Simulation summary

Within r2SCAN, triclinic NbSb3O8 in #2 is found to have a cell volume per atom of 13.4 A^3/atom.

triclinic Zr2MoO6 in #2 was studied in r2SCAN+U, where its cell volume per atom equals 11.4 A^3/atom.

monoclinic Zr2Mo2C3 in #12 was studied in r2SCAN, where its cell volume per atom equals 13.2 A^3/atom.

tetragonal NaTa4Ni20Cu4Te4 in #139 was studied in r2SCAN+rVV10, where its cell volume per atom equals 14.6 A^3/atom.

Within r2SCAN, trigonal Zn8Hf12N9 in #147 is found to have a cell volume per atom of 13.7 A^3/atom.

Within r2SCAN, LaMgAlSiN4 in P31 is found to have a cell volume per atom of 12.4 A^3/atom.

orthorhombic WMnIr2 in #51 was studied in r2SCAN, where its cell volume per atom equals 14.3 A^3/atom.

monoclinic Sc3Ti5SbO16 in #12 was studied in r2SCAN, where its cell volume per atom equals 12.6 A^3/atom.

tetragonal Mg3Pt5B2 in #127 was studied in r2SCAN, where its cell volume per atom equals 13.9 A^3/atom.

Within r2SCAN, Ca5MgO6 in P-3m1 is found to have a cell volume per atom of 13.0 A^3/atom.

Within r2SCAN, AuVO4 in C2/c is found to have a cell volume per atom of 12.4 A^3/atom.

Within r2SCAN, TiAu in Cmcm is found to have a cell volume per atom of 17.3 A^3/atom. When TiAu (Pm-3m) is measured, the volume is 17.23 Å³/atom (diffraction).